C4H4N2NiO10V4 (Cmcm): theory against experiment

Volume: calculated: r2SCAN+rVV10 10.99 Å³/atom | expt.: 11.31 Å³/atom (273 K, diffraction)